Relaxed structures from a DFT study of K on Nb's site in LiNbO3 (R3c)

They can include metastable forms and reference structures, such as a clean host or a free molecule. Learned potentials proposed many of the starting structures, and made any amorphous part.

A periodic cell (KLi16Nb15O48, charge -4), relaxed in r2SCAN:
80
Lattice="-5.1376 -8.8986 0 -10.2753 0 0 -5.1376 -2.9662 -9.2559" pbc="T T T"
Li -5.139 -2.969 -9.011
Nb -17.962 -10.359 -8.573
Nb -12.874 -10.373 -8.57
Nb -15.4 -5.962 -8.57
Nb -10.273 -5.93 -8.544
O -9.353 -10.403 -7.842
O -14.604 -4.496 -7.843
O -6.866 -2.9 -7.844
O -14.545 -10.531 -7.678
O -17.264 -8.83 -7.683
O -12.167 -8.791 -7.702
O -14.435 -7.331 -7.67
O -9.312 -7.324 -7.686
O -11.96 -6.074 -7.687
O -6.85 -6.143 -7.702
O -9.552 -4.399 -7.687
O -11.805 -2.859 -7.697
Li -15.415 -8.904 -6.962
Li -10.317 -9.004 -6.927
Li -12.905 -4.363 -6.925
Li -7.602 -4.44 -6.931
Nb -12.805 -7.395 -6.234
Nb -7.744 -7.393 -6.238
Nb -10.276 -3.008 -6.232
K -5.138 -2.967 -6.061
O -8.689 -8.813 -5.384
O -13.56 -5.863 -5.387
O -8.573 -3.119 -5.382
O -16.054 -10.33 -5.343
O -11.21 -9.88 -5.326
O -13.848 -8.736 -5.337
O -16.338 -7.628 -5.338
O -11.177 -7.397 -5.334
O -8.552 -5.976 -5.346
O -6.381 -4.774 -5.316
O -11.091 -4.42 -5.338
O -13.224 -3.146 -5.322
Li -15.39 -5.989 -4.651
Li -12.892 -10.363 -4.637
Li -17.943 -10.341 -4.649
Li -10.272 -5.934 -4.501
Nb -10.339 -8.966 -3.973
Nb -7.613 -4.471 -3.972
Nb -12.869 -4.356 -3.969
Nb -15.412 -8.897 -3.938
O -6.821 -9.084 -3.061
O -14.733 -7.345 -3.065
O -9.592 -7.343 -3.083
O -11.838 -5.818 -3.078
O -9.394 -4.644 -3.083
O -4.294 -4.593 -3.097
O -6.97 -2.881 -3.092
O -9.28 -1.364 -3.055
O -4.152 -1.424 -3.096
O -11.956 -9.018 -2.915
O -6.774 -5.84 -2.902
O -12.102 -2.94 -2.909
Li -7.795 -7.419 -2.286
Li -12.806 -7.345 -2.291
Li -10.227 -3.041 -2.291
Li -5.139 -2.968 -2.3
Nb -10.279 -5.933 -1.733
Nb -5.148 -5.934 -1.618
Nb -7.704 -1.475 -1.619
Nb -2.562 -1.487 -1.617
O -8.445 -8.827 -0.809
O -11.278 -7.287 -0.777
O -13.699 -6.074 -0.808
O -8.606 -6.132 -0.775
O -10.938 -4.389 -0.775
O -8.685 -2.901 -0.809
O -13.547 -8.875 -0.717
O -6.088 -7.295 -0.719
O -5.813 -4.378 -0.728
O -3.573 -2.845 -0.724
O -6.027 -1.671 -0.72
O -11.19 -1.628 -0.716
Li -10.303 -8.858 -0.021
Li -7.725 -4.497 -0.031
Li -12.794 -4.447 -0.021

A periodic cell (KLi16Nb15O48, charge -2), relaxed in r2SCAN with forces of up to 0.57 eV/Å left:
80
Lattice="-5.1376 -8.8986 0 -10.2753 0 0 -5.1376 -2.9662 -9.2559" pbc="T T T"
Li -12.85 -7.465 -9.255
Li -15.398 -11.843 -9.207
Li -5.202 -3.011 -8.968
Nb -18.039 -10.499 -8.567
Nb -12.863 -10.35 -8.575
Nb -15.358 -5.976 -8.605
Nb -10.276 -5.939 -8.523
O -6.843 -2.877 -7.861
O -6.838 -6.204 -7.813
O -14.646 -4.497 -7.823
O -14.53 -10.563 -7.669
O -9.347 -10.436 -7.71
O -17.18 -8.919 -7.699
O -12.163 -8.788 -7.69
O -14.405 -7.341 -7.693
O -11.963 -6.059 -7.677
O -9.551 -4.394 -7.674
O -11.82 -2.881 -7.663
O -9.299 -7.292 -7.615
Li -7.653 -4.479 -7.242
Li -10.356 -9.027 -6.892
Li -15.292 -8.942 -6.937
Li -12.942 -4.368 -6.903
Nb -7.578 -7.623 -6.44
Nb -12.815 -7.372 -6.228
Nb -10.243 -3.003 -6.212
K -5.314 -3.19 -5.902
O -6.804 -5.039 -5.511
O -8.658 -8.699 -5.351
O -16.266 -7.657 -5.387
O -13.599 -5.862 -5.383
O -8.081 -5.82 -5.421
O -16.051 -10.344 -5.329
O -11.12 -9.914 -5.308
O -13.826 -8.742 -5.342
O -11.169 -7.396 -5.341
O -11.09 -4.409 -5.32
O -13.297 -3.151 -5.333
O -8.551 -3.095 -5.311
Li -12.861 -10.3 -4.673
Li -17.965 -10.374 -4.608
Li -15.424 -6.064 -4.575
Li -10.364 -5.931 -4.443
Nb -10.341 -8.932 -3.968
Nb -12.88 -4.329 -3.994
Nb -15.399 -8.912 -3.925
Nb -7.745 -4.352 -3.791
O -6.81 -9.063 -3.066
O -14.75 -7.329 -3.062
O -9.57 -7.247 -3.133
O -11.842 -5.8 -3.06
O -9.428 -4.556 -3.071
O -4.327 -4.588 -3.129
O -6.902 -2.83 -3.069
O -4.137 -1.37 -3.09
O -6.769 -5.748 -2.958
O -9.252 -1.364 -3.049
O -11.958 -8.983 -2.911
O -12.142 -2.922 -2.926
Li -12.85 -7.321 -2.352
Li -7.775 -7.371 -2.319
Li -5.07 -2.944 -2.264
Li -10.31 -2.978 -2.242
Nb -10.336 -6.019 -1.67
Nb -5.118 -5.915 -1.606
Nb -7.679 -1.446 -1.605
Nb -2.569 -1.445 -1.612
O -8.452 -8.801 -0.807
O -6.109 -7.257 -0.751
O -13.7 -6.075 -0.763
O -8.611 -6.111 -0.787
O -10.919 -4.399 -0.814
O -8.653 -2.889 -0.825
O -13.593 -8.857 -0.694
O -11.278 -7.347 -0.741
O -5.797 -4.362 -0.713
O -3.591 -2.813 -0.731
O -11.182 -1.64 -0.743
O -6.037 -1.64 -0.691
Li -12.773 -4.393 -0.186

A periodic cell (KLi16Nb15O48), relaxed in r2SCAN with forces of up to 0.38 eV/Å left:
80
Lattice="-5.1376 -8.8986 0 -10.2753 0 0 -5.1376 -2.9662 -9.2559" pbc="T T T"
Li -12.849 -7.419 -9.187
Li -5.157 -3.051 -8.964
Nb -18.038 -10.446 -8.61
Nb -12.728 -10.353 -8.562
Nb -15.369 -5.98 -8.621
Nb -10.267 -5.941 -8.505
O -14.631 -4.497 -7.865
O -6.828 -6.193 -7.802
O -11.769 -2.834 -7.783
O -14.512 -10.458 -7.679
O -9.317 -10.453 -7.691
O -17.177 -8.882 -7.72
O -14.377 -7.316 -7.69
O -11.968 -6.079 -7.669
O -6.828 -2.882 -7.75
O -12.14 -8.805 -7.644
O -9.299 -7.292 -7.597
O -9.599 -4.413 -7.575
Li -7.635 -4.507 -7.2
Li -12.861 -4.41 -7.167
Li -10.318 -9.022 -6.868
Li -15.3 -8.825 -6.942
Nb -7.582 -7.621 -6.431
Nb -10.149 -2.763 -6.394
Nb -12.834 -7.346 -6.2
K -5.07 -3.208 -5.847
O -6.767 -4.975 -5.471
O -12.855 -3.339 -5.49
O -16.071 -10.277 -5.362
O -16.269 -7.639 -5.382
O -8.037 -5.776 -5.443
O -11.543 -4.069 -5.438
O -11.097 -9.956 -5.315
O -13.822 -8.738 -5.331
O -8.652 -8.708 -5.345
O -11.177 -7.383 -5.326
O -13.634 -5.851 -5.314
O -8.668 -3.124 -5.293
Li -17.884 -10.332 -4.551
Li -12.837 -10.307 -4.635
Li -5.216 -6.067 -4.591
Li -10.339 -5.996 -4.391
Nb -10.35 -8.955 -3.982
Nb -15.39 -8.891 -3.916
Nb -12.928 -4.515 -3.788
Nb -7.776 -4.38 -3.773
O -9.522 -4.6 -3.15
O -6.816 -9.103 -3.066
O -9.581 -7.256 -3.113
O -11.891 -5.869 -3.062
O -4.418 -4.552 -3.104
O -6.945 -2.844 -3.091
O -9.271 -1.362 -3.055
O -4.123 -1.404 -3.121
O -14.772 -7.304 -3.049
O -11.954 -9.024 -2.922
O -6.816 -5.769 -2.919
O -12.22 -2.993 -2.938
Li -7.771 -7.432 -2.383
Li -12.854 -7.417 -2.294
Li -10.345 -2.989 -2.278
Li -5.13 -2.895 -2.222
Nb -10.229 -6.022 -1.616
Nb -5.16 -5.918 -1.581
Nb -7.71 -1.465 -1.608
Nb -2.598 -1.437 -1.599
O -8.673 -2.921 -0.856
O -8.453 -8.808 -0.759
O -11.273 -7.327 -0.787
O -13.718 -6.048 -0.782
O -10.931 -4.414 -0.833
O -11.203 -1.663 -0.764
O -13.587 -8.84 -0.722
O -6.098 -7.317 -0.713
O -8.566 -6.091 -0.741
O -5.82 -4.397 -0.673
O -3.616 -2.809 -0.707
O -6.058 -1.677 -0.697
Li -10.325 -8.887 -0.093
Li -12.767 -4.381 -0.143

A periodic cell (KLi16Nb15O48, charge +4), relaxed in r2SCAN with forces of up to 0.17 eV/Å left:
80
Lattice="-5.1376 -8.8986 0 -10.2753 0 0 -5.1376 -2.9662 -9.2559" pbc="T T T"
Li -10.197 -3.05 -9.163
Li -5.224 -3 -9.033
Nb -17.806 -10.469 -8.654
Nb -15.305 -5.835 -8.699
Nb -12.863 -10.439 -8.529
Nb -10.251 -5.961 -8.492
O -6.821 -6.119 -7.847
O -17.195 -8.849 -7.693
O -12.29 -8.78 -7.745
O -14.567 -7.358 -7.657
O -14.628 -4.479 -7.732
O -6.748 -2.847 -7.736
O -14.554 -10.637 -7.631
O -9.249 -7.275 -7.553
O -11.914 -6.177 -7.59
O -9.583 -4.415 -7.61
O -11.875 -2.885 -7.605
O -9.227 -10.247 -7.401
Li -7.67 -4.395 -7.194
Li -10.441 -8.776 -7.145
Li -12.778 -4.533 -7.021
Li -15.39 -9.061 -6.871
Nb -7.417 -7.387 -6.546
Nb -13.112 -7.41 -6.404
Nb -10.228 -2.99 -6.179
O -8.579 -10.238 -6.1
K -5.257 -3.114 -5.7
O -8.636 -8.929 -5.469
O -6.931 -5.106 -5.471
O -11.234 -9.498 -5.42
O -11.259 -7.996 -5.434
O -13.555 -5.8 -5.417
O -16.04 -10.353 -5.295
O -13.884 -8.748 -5.32
O -16.295 -7.676 -5.338
O -8.22 -5.868 -5.331
O -11.377 -4.321 -5.336
O -8.601 -3.143 -5.238
Li -12.961 -10.298 -4.581
Li -10.204 -5.861 -4.551
Li -5.171 -6.062 -4.507
Li -12.624 -1.47 -4.408
Nb -15.405 -8.919 -3.864
Nb -12.772 -4.653 -3.849
Nb -10.266 -8.909 -3.732
Nb -7.759 -4.374 -3.719
O -9.516 -7.283 -3.189
O -4.29 -4.622 -3.195
O -9.501 -4.619 -3.051
O -12.236 -2.975 -3.107
O -6.91 -2.823 -3.074
O -4.134 -1.474 -3.112
O -6.83 -9.118 -3.044
O -14.759 -7.329 -3.04
O -11.859 -6.005 -3.012
O -9.214 -1.347 -2.996
O -6.767 -5.749 -2.897
O -11.898 -9.014 -2.825
Li -10.345 -2.943 -2.407
Li -12.942 -7.447 -2.294
Li -7.679 -7.428 -2.305
Li -5.081 -3.052 -2.228
Nb -5.127 -5.973 -1.564
Nb -10.223 -5.935 -1.585
Nb -2.587 -1.508 -1.607
Nb -7.678 -1.476 -1.541
O -8.418 -8.863 -0.776
O -8.574 -6.14 -0.78
O -10.976 -4.453 -0.787
O -8.631 -2.964 -0.778
O -11.138 -1.693 -0.791
O -11.194 -7.378 -0.673
O -6.084 -7.297 -0.66
O -13.697 -6.159 -0.723
O -5.734 -4.388 -0.694
O -3.562 -2.849 -0.707
O -13.573 -8.87 -0.594
O -6.044 -1.68 -0.64
Li -12.828 -4.461 -0.174
Li -7.598 -4.568 -0.074

A periodic cell (KLi16Nb15O48, charge -3, atomic moments summing to 0.9 μB), relaxed in r2SCAN:
80
Lattice="-5.1376 -8.8986 0 -10.2753 0 0 -5.1376 -2.9662 -9.2559" pbc="T T T"
Li -17.954 -7.412 -9.238
Li -5.135 -2.938 -8.976
Nb -17.947 -10.365 -8.582
Nb -12.887 -10.388 -8.595
Nb -15.406 -5.915 -8.539
Nb -10.28 -5.926 -8.542
O -9.339 -10.414 -7.85
O -12.191 -8.771 -7.777
O -14.639 -4.464 -7.771
O -6.844 -2.874 -7.832
O -14.546 -10.537 -7.689
O -17.265 -8.834 -7.68
O -14.449 -7.324 -7.659
O -9.302 -7.324 -7.692
O -11.947 -6.081 -7.669
O -6.848 -6.141 -7.687
O -9.54 -4.402 -7.694
O -11.796 -2.865 -7.705
Li -10.293 -8.954 -7.037
Li -15.441 -8.926 -6.952
Li -12.908 -4.353 -6.922
Li -7.585 -4.419 -6.937
Nb -12.871 -7.446 -6.284
Nb -7.749 -7.409 -6.238
Nb -10.268 -3.015 -6.238
K -5.181 -2.83 -5.964
O -11.28 -9.673 -5.454
O -13.887 -8.762 -5.363
O -8.696 -8.838 -5.376
O -13.52 -5.914 -5.383
O -8.564 -3.115 -5.392
O -16.06 -10.345 -5.344
O -16.346 -7.633 -5.332
O -11.188 -7.524 -5.331
O -8.545 -5.992 -5.329
O -6.366 -4.743 -5.338
O -11.085 -4.434 -5.348
O -13.248 -3.188 -5.335
Li -17.93 -10.38 -4.673
Li -12.931 -10.342 -4.615
Li -15.395 -5.977 -4.64
Li -10.264 -5.926 -4.491
Nb -7.6 -4.477 -3.991
Nb -12.851 -4.375 -3.979
Nb -15.436 -8.901 -3.932
Nb -10.247 -8.895 -3.878
O -6.839 -9.095 -3.062
O -14.723 -7.364 -3.068
O -9.538 -7.359 -3.075
O -11.794 -5.847 -3.104
O -9.389 -4.653 -3.075
O -4.272 -4.618 -3.11
O -6.959 -2.866 -3.129
O -4.17 -1.457 -3.125
O -9.267 -1.36 -3.06
O -11.908 -9.036 -2.94
O -6.749 -5.832 -2.925
O -12.097 -2.944 -2.924
Li -12.79 -7.356 -2.312
Li -7.739 -7.394 -2.258
Li -10.211 -3.023 -2.313
Li -5.137 -3.002 -2.283
Nb -10.301 -5.861 -1.692
Nb -5.127 -5.941 -1.622
Nb -7.703 -1.493 -1.623
Nb -2.539 -1.51 -1.609
O -8.442 -8.843 -0.822
O -11.26 -7.284 -0.793
O -13.681 -6.08 -0.814
O -8.612 -6.13 -0.801
O -10.97 -4.368 -0.751
O -8.691 -2.894 -0.786
O -13.522 -8.884 -0.731
O -6.092 -7.3 -0.742
O -5.792 -4.38 -0.742
O -3.563 -2.849 -0.734
O -6.023 -1.685 -0.728
O -11.176 -1.625 -0.699
Li -7.707 -4.514 -0.067
Li -10.306 -8.862 -0.015

A periodic cell (KLi16Nb15O48, charge -1, atomic moments summing to 0.8 μB), relaxed in r2SCAN with forces of up to 0.36 eV/Å left:
80
Lattice="-5.1376 -8.8986 0 -10.2753 0 0 -5.1376 -2.9662 -9.2559" pbc="T T T"
Li -15.417 -11.851 -9.235
Li -12.837 -7.442 -9.221
Li -5.186 -3.024 -8.962
Nb -18.043 -10.476 -8.592
Nb -15.356 -5.979 -8.618
Nb -12.824 -10.368 -8.539
Nb -10.27 -5.937 -8.516
O -6.832 -6.203 -7.814
O -14.638 -4.502 -7.838
O -6.822 -2.885 -7.801
O -14.53 -10.56 -7.654
O -9.334 -10.443 -7.7
O -17.176 -8.908 -7.708
O -12.16 -8.802 -7.667
O -14.396 -7.338 -7.694
O -11.967 -6.074 -7.682
O -11.804 -2.867 -7.721
O -9.296 -7.294 -7.617
O -9.571 -4.405 -7.645
Li -7.649 -4.497 -7.231
Li -12.902 -4.41 -6.979
Li -10.341 -9.017 -6.887
Li -15.294 -8.911 -6.945
Nb -7.577 -7.618 -6.441
Nb -12.824 -7.358 -6.218
Nb -10.254 -2.932 -6.247
K -5.203 -3.2 -5.871
O -6.789 -5.003 -5.501
O -8.66 -8.693 -5.353
O -16.268 -7.642 -5.384
O -13.618 -5.845 -5.367
O -8.061 -5.795 -5.438
O -13.126 -3.165 -5.432
O -16.063 -10.302 -5.345
O -11.112 -9.936 -5.313
O -13.826 -8.736 -5.335
O -11.175 -7.389 -5.335
O -11.237 -4.324 -5.332
O -8.618 -3.109 -5.299
Li -12.86 -10.307 -4.654
Li -17.933 -10.325 -4.593
Li -15.454 -6.055 -4.59
Li -10.386 -5.914 -4.444
Nb -10.346 -8.935 -3.984
Nb -15.39 -8.891 -3.919
Nb -12.858 -4.445 -3.876
Nb -7.766 -4.364 -3.79
O -4.348 -4.549 -3.156
O -6.807 -9.077 -3.064
O -14.756 -7.304 -3.059
O -9.582 -7.24 -3.125
O -11.876 -5.837 -3.062
O -9.472 -4.58 -3.103
O -6.925 -2.837 -3.086
O -9.26 -1.356 -3.056
O -4.123 -1.383 -3.12
O -11.953 -9.001 -2.917
O -6.785 -5.755 -2.946
O -12.172 -2.963 -2.925
Li -12.857 -7.369 -2.313
Li -7.772 -7.4 -2.339
Li -10.314 -2.98 -2.261
Li -5.099 -2.92 -2.243
Nb -10.261 -6.027 -1.634
Nb -5.148 -5.925 -1.591
Nb -7.688 -1.452 -1.61
Nb -2.584 -1.438 -1.61
O -8.447 -8.798 -0.785
O -11.27 -7.337 -0.762
O -13.71 -6.064 -0.78
O -8.583 -6.103 -0.755
O -10.925 -4.412 -0.828
O -8.666 -2.9 -0.845
O -11.195 -1.649 -0.751
O -13.594 -8.848 -0.712
O -6.105 -7.275 -0.718
O -5.804 -4.371 -0.713
O -3.601 -2.809 -0.729
O -6.043 -1.655 -0.702
Li -12.77 -4.388 -0.171

A periodic cell (KLi16Nb15O48, charge +1, atomic moments summing to 0.8 μB), relaxed in r2SCAN with forces of up to 0.48 eV/Å left:
80
Lattice="-5.1376 -8.8986 0 -10.2753 0 0 -5.1376 -2.9662 -9.2559" pbc="T T T"
Li -12.837 -7.43 -9.215
Li -5.15 -3.022 -8.944
Nb -18.032 -10.443 -8.61
Nb -12.744 -10.368 -8.584
Nb -15.38 -5.946 -8.588
Nb -10.269 -5.938 -8.494
O -6.824 -6.187 -7.781
O -14.648 -4.484 -7.802
O -11.771 -2.833 -7.777
O -14.52 -10.465 -7.688
O -9.316 -10.446 -7.698
O -17.181 -8.874 -7.717
O -12.157 -8.803 -7.692
O -14.388 -7.323 -7.675
O -6.829 -2.869 -7.738
O -9.29 -7.29 -7.588
O -11.951 -6.093 -7.635
O -9.597 -4.414 -7.571
Li -7.64 -4.495 -7.174
Li -12.848 -4.41 -7.165
Li -10.293 -8.966 -6.945
Li -15.335 -8.848 -6.95
Nb -7.588 -7.627 -6.41
Nb -10.148 -2.767 -6.389
Nb -12.896 -7.392 -6.236
K -5.096 -3.115 -5.814
O -6.756 -4.972 -5.464
O -12.867 -3.362 -5.478
O -16.08 -10.286 -5.359
O -11.169 -9.804 -5.399
O -16.269 -7.642 -5.37
O -8.025 -5.776 -5.431
O -11.546 -4.078 -5.435
O -13.849 -8.769 -5.34
O -8.649 -8.735 -5.328
O -11.185 -7.556 -5.322
O -13.589 -5.901 -5.298
O -8.665 -3.127 -5.292
Li -17.876 -10.356 -4.569
Li -12.888 -10.312 -4.603
Li -5.21 -6.067 -4.579
Li -10.343 -6.014 -4.427
Nb -15.411 -8.896 -3.907
Nb -10.262 -8.87 -3.855
Nb -12.91 -4.527 -3.781
Nb -7.772 -4.383 -3.776
O -4.153 -1.451 -3.165
O -6.834 -9.125 -3.063
O -9.537 -7.264 -3.116
O -11.852 -5.896 -3.088
O -9.524 -4.613 -3.145
O -4.405 -4.57 -3.119
O -6.936 -2.824 -3.116
O -14.777 -7.318 -3.048
O -9.256 -1.356 -3.049
O -11.899 -9.024 -2.908
O -6.81 -5.756 -2.911
O -12.207 -3.007 -2.922
Li -12.851 -7.42 -2.3
Li -7.724 -7.424 -2.349
Li -10.323 -2.981 -2.287
Li -5.137 -2.933 -2.204
Nb -10.255 -5.962 -1.586
Nb -5.152 -5.923 -1.58
Nb -7.71 -1.479 -1.596
Nb -2.575 -1.463 -1.587
O -8.459 -8.824 -0.782
O -11.26 -7.319 -0.793
O -13.704 -6.054 -0.794
O -8.579 -6.085 -0.761
O -10.956 -4.399 -0.803
O -8.679 -2.92 -0.831
O -13.572 -8.847 -0.722
O -6.102 -7.324 -0.724
O -5.804 -4.396 -0.676
O -3.609 -2.813 -0.706
O -11.192 -1.654 -0.735
O -6.058 -1.688 -0.687
Li -10.326 -8.889 -0.082
Li -12.793 -4.388 -0.104

A periodic cell (KLi16Nb15O48, charge +3, atomic moments summing to 0.8 μB), relaxed in r2SCAN with forces of up to 0.27 eV/Å left:
80
Lattice="-5.1376 -8.8986 0 -10.2753 0 0 -5.1376 -2.9662 -9.2559" pbc="T T T"
Li -10.238 -3.052 -9.203
Li -5.176 -2.98 -8.996
Nb -15.331 -5.829 -8.684
Nb -17.757 -10.312 -8.582
Nb -12.871 -10.436 -8.519
Nb -10.238 -5.965 -8.517
O -6.838 -6.067 -7.855
O -12.281 -8.77 -7.756
O -17.209 -8.759 -7.673
O -14.615 -4.476 -7.738
O -6.743 -2.826 -7.719
O -14.563 -10.601 -7.629
O -14.576 -7.35 -7.649
O -9.207 -7.272 -7.636
O -11.901 -6.179 -7.593
O -9.591 -4.4 -7.65
O -11.873 -2.859 -7.621
O -9.253 -10.216 -7.425
Li -10.423 -8.724 -7.141
Li -12.769 -4.518 -7.064
Li -7.685 -4.303 -7.04
Li -15.44 -9.018 -6.839
Nb -13.112 -7.416 -6.414
Nb -7.449 -7.152 -6.396
Nb -10.265 -3.003 -6.211
O -8.537 -10.167 -6.134
K -5.185 -3.086 -5.708
O -8.637 -8.874 -5.493
O -6.728 -5.118 -5.492
O -11.241 -9.499 -5.441
O -11.257 -7.991 -5.439
O -13.548 -5.817 -5.408
O -16.029 -10.366 -5.285
O -13.869 -8.764 -5.327
O -16.279 -7.701 -5.332
O -11.422 -4.305 -5.348
O -8.608 -3.221 -5.329
O -8.588 -6.115 -5.226
Li -7.834 -1.479 -4.603
Li -15.439 -6.053 -4.535
Li -10.307 -5.875 -4.499
Li -12.609 -1.474 -4.402
Nb -15.384 -8.924 -3.866
Nb -12.788 -4.649 -3.842
Nb -7.726 -4.485 -3.834
Nb -10.268 -8.925 -3.746
O -4.293 -4.624 -3.186
O -6.936 -2.919 -3.168
O -9.545 -7.342 -3.095
O -9.475 -4.657 -3.071
O -12.219 -2.978 -3.11
O -4.121 -1.487 -3.139
O -6.818 -9.119 -3.047
O -14.727 -7.342 -3.039
O -11.854 -6.005 -3.026
O -9.206 -1.37 -3.011
O -6.761 -5.815 -2.884
O -11.894 -9.049 -2.843
Li -10.298 -2.975 -2.425
Li -7.69 -7.453 -2.28
Li -12.9 -7.464 -2.229
Li -5.13 -3.055 -2.242
Nb -5.134 -5.993 -1.568
Nb -10.206 -5.911 -1.585
Nb -2.574 -1.515 -1.602
Nb -7.707 -1.466 -1.53
O -8.413 -8.869 -0.77
O -8.562 -6.132 -0.768
O -10.985 -4.428 -0.799
O -8.646 -2.969 -0.772
O -11.125 -1.669 -0.795
O -11.2 -7.345 -0.682
O -13.69 -6.172 -0.719
O -5.733 -4.409 -0.704
O -3.55 -2.861 -0.733
O -6.029 -1.719 -0.699
O -13.526 -8.886 -0.585
O -6.07 -7.313 -0.645
Li -7.594 -4.553 -0.102
Li -12.835 -4.454 -0.049

A periodic cell (KLi16Nb15O48, charge +3, atomic moments summing to 0.9 μB), relaxed in r2SCAN with forces of up to 0.19 eV/Å left:
80
Lattice="-5.1376 -8.8986 0 -10.2753 0 0 -5.1376 -2.9662 -9.2559" pbc="T T T"
Li -10.311 -3.014 -9.183
Nb -18.067 -10.473 -8.611
Nb -12.988 -10.076 -8.612
Nb -15.306 -5.911 -8.558
Nb -10.277 -5.941 -8.562
O -7.274 -3.116 -8.375
O -9.397 -10.44 -7.795
O -6.78 -6.226 -7.769
O -14.554 -10.507 -7.664
O -17.208 -8.902 -7.706
O -14.31 -7.364 -7.708
O -11.941 -6.184 -7.662
O -14.688 -4.454 -7.696
O -11.881 -2.844 -7.66
O -9.251 -7.245 -7.61
O -9.688 -4.39 -7.648
O -12.032 -9.004 -7.428
Li -7.843 -4.65 -7.22
Li -12.845 -4.465 -7.064
Li -10.15 -8.822 -7.043
Li -15.342 -8.904 -6.889
Nb -7.553 -7.596 -6.463
K -5.872 -2.808 -6.38
Nb -12.844 -7.391 -6.212
Nb -10.295 -2.937 -6.232
O -8.071 -5.761 -5.481
O -6.805 -4.974 -5.509
O -16.065 -10.288 -5.351
O -8.744 -8.744 -5.377
O -16.301 -7.652 -5.353
O -13.594 -5.811 -5.38
O -11.428 -4.247 -5.376
O -13.825 -8.742 -5.327
O -11.17 -7.59 -5.288
O -8.622 -3.103 -5.343
O -3.595 -2.733 -5.011
Li -17.822 -10.158 -4.702
Li -5.248 -5.997 -4.601
Li -10.395 -5.833 -4.604
Li -7.922 -1.439 -4.486
O -4.65 -2.218 -4.339
Nb -12.911 -4.554 -3.95
Nb -15.396 -8.871 -3.889
Nb -10.121 -8.733 -3.861
Nb -7.781 -4.403 -3.787
O -11.862 -9.167 -3.185
O -9.472 -7.188 -3.095
O -11.899 -5.859 -3.058
O -9.516 -4.614 -3.118
O -4.311 -4.616 -3.094
O -6.988 -2.861 -3.094
O -9.25 -1.349 -3.054
O -6.788 -9.102 -3.022
O -14.754 -7.308 -3.038
O -6.764 -5.751 -2.956
O -12.163 -2.958 -3.037
O -4.092 -0.922 -2.516
Li -7.592 -7.395 -2.383
Li -5.132 -2.923 -2.373
Li -12.869 -7.46 -2.348
Li -10.213 -2.953 -2.303
Nb -2.442 -1.7 -1.675
Nb -10.381 -5.913 -1.624
Nb -5.125 -5.916 -1.572
Nb -7.661 -1.466 -1.646
O -13.526 -8.807 -0.815
O -11.21 -7.354 -0.8
O -13.69 -6.072 -0.774
O -10.981 -4.395 -0.781
O -8.657 -2.856 -0.803
O -11.055 -1.703 -0.769
O -6.175 -7.232 -0.707
O -8.601 -6.023 -0.75
O -5.822 -4.371 -0.709
O -3.53 -2.899 -0.699
O -6.038 -1.673 -0.707
O -3.001 -0.123 -0.322
Li -5.193 -8.89 -0.06
Li -12.799 -4.456 -0.061
Li -7.669 -4.286 -0.052

A periodic cell (KLi16Nb15O48, charge +2), relaxed in r2SCAN with forces of up to 0.33 eV/Å left:
80
Lattice="-5.1376 -8.8986 0 -10.2753 0 0 -5.1376 -2.9662 -9.2559" pbc="T T T"
Li -7.728 -7.425 -9.203
Li -10.395 -3.084 -9.217
Li -5.117 -3.003 -8.994
Nb -18.109 -10.384 -8.566
Nb -13.147 -10.338 -8.571
Nb -10.33 -6 -8.54
Nb -15.463 -5.92 -8.526
O -9.444 -10.519 -7.76
O -11.963 -3.003 -7.83
O -14.745 -10.607 -7.676
O -12.254 -8.879 -7.738
O -12.021 -6.196 -7.7
O -6.866 -6.176 -7.656
O -9.786 -4.407 -7.687
O -17.332 -8.912 -7.59
O -14.541 -7.416 -7.63
O -9.32 -7.298 -7.573
O -14.788 -4.505 -7.634
O -7.109 -3.035 -7.49
Li -10.353 -8.955 -7.207
Li -8.023 -4.727 -7.055
Li -13.041 -4.533 -7.041
Li -15.508 -9.002 -6.839
Nb -13.053 -7.469 -6.378
Nb -10.77 -3.067 -6.281
Nb -7.653 -7.503 -6.21
O -7.529 -2.404 -6.219
K -5.053 -2.971 -5.668
O -8.549 -3.213 -5.6
O -12.802 -3.216 -5.476
O -11.112 -9.366 -5.449
O -11.208 -7.87 -5.393
O -13.4 -5.904 -5.392
O -16.017 -10.315 -5.311
O -13.853 -8.776 -5.291
O -16.268 -7.624 -5.299
O -8.199 -5.812 -5.346
O -8.622 -8.759 -5.192
O -10.773 -4.542 -5.142
Li -10.135 -6.182 -4.618
Li -12.725 -1.482 -4.548
Li -12.769 -10.138 -4.442
Li -15.153 -6.148 -4.446
Nb -15.42 -8.973 -3.868
Nb -12.692 -4.431 -3.949
Nb -7.824 -4.514 -3.84
Nb -10.137 -8.918 -3.711
O -6.94 -2.913 -3.326
O -4.17 -4.618 -3.244
O -11.754 -5.92 -3.074
O -6.664 -5.788 -3.061
O -4.105 -1.536 -3.069
O -6.819 -9.132 -2.996
O -14.72 -7.391 -3.019
O -9.482 -7.296 -3.035
O -9.228 -1.426 -3.043
O -11.866 -9.088 -2.937
O -12.08 -2.975 -2.879
O -9.335 -4.554 -2.846
Li -12.846 -7.45 -2.348
Li -7.674 -7.448 -2.251
Li -5.148 -3.092 -2.294
Li -10.252 -2.956 -2.195
Nb -10.431 -5.969 -1.578
Nb -5.16 -6.041 -1.582
Nb -7.729 -1.515 -1.577
Nb -2.553 -1.558 -1.541
O -13.704 -6.121 -0.761
O -5.791 -4.436 -0.776
O -6.035 -1.779 -0.789
O -13.574 -8.906 -0.727
O -8.421 -8.883 -0.711
O -11.287 -7.378 -0.729
O -6.148 -7.319 -0.665
O -8.645 -6.168 -0.721
O -11.031 -4.438 -0.701
O -8.704 -2.901 -0.713
O -3.552 -2.874 -0.644
O -11.162 -1.645 -0.644
Li -7.69 -4.511 -0.106
